CaLu2S4 (Pnma): calculated and measured properties

Density. Calculations give 5.45 g/cm³ with r²SCAN and 5.22 g/cm³ with HSE. Measurements give 5.41 g/cm³ (orthorhombic) and 5.43 g/cm³ (Yb3S4 type, X-ray density, X-ray diffraction).

Volume. Calculations give 23.56 Å³/atom with HSE and 22.56 Å³/atom with r²SCAN. Measurements give 22.62 Å³/atom (diffraction).